Calculated properties

GaAlB2N4 (space group Cm), (010) surface, 4.2 Å film; PBE0@PBE; valence band maximum below the vacuum level 6.68 eV
SnPS3 (space group #148), 2D slab, thickness of 2 layers; r2SCAN+rVV10; m_e* 0.73 m₀
HCdOCl (space group #186), phosphorus-for-oxygen substitution, on 1 of 8 sublattice sites; GGA-PBEsol; net spin magnetic moment per cell 1 μB; largest local magnetic moment (spin contribution) 0.064 μB
(100) PtRu3 surface (space group #44), 6.8 Å slab; r²SCAN; specific surface energy 3.05 J m⁻²
(11-20) WTiC surface (space group #156), 7.5 Å slab; GGA-PBE; E_vac − E_F 3.61 eV
zinc-blende InP (space group F-43m); GGA-PBE; VRH shear modulus G 31.43 GPa; aggregate Young's modulus Y (VRH) 80.22 GPa; elastic modulus C11 87.17 GPa; elastic modulus C12 46.01 GPa; elastic modulus C44 41.75 GPa; Poisson's ratio from the Hill-averaged bulk and shear moduli 0.276; vs observed: shear modulus 34.3 GPa (isotropic average of measured elastic constants), Young's modulus 95 GPa (polycrystal), C11 101.1 GPa (zincblende, 300 K), C12 57.6 GPa (cubic ZnS structure), C44 46 GPa (single crystal, 298 K), Poisson's ratio 0.36
hexagonal close-packed magnesium metal, neutral lattice vacancy, calculated in a cell of 36 atoms; GGA-PBEsol; mean outward NN displacement Δr around the defect -0.022 Å; maximum host-atom displacement 0.028 Å
HfSnO4 (space group P-421m), neutral Sn vacancy, 48-atom cell, from the pure elements; r²SCAN (remark: doubtful: it includes the strain energy of another functional's geometry); formation energy 13.14 eV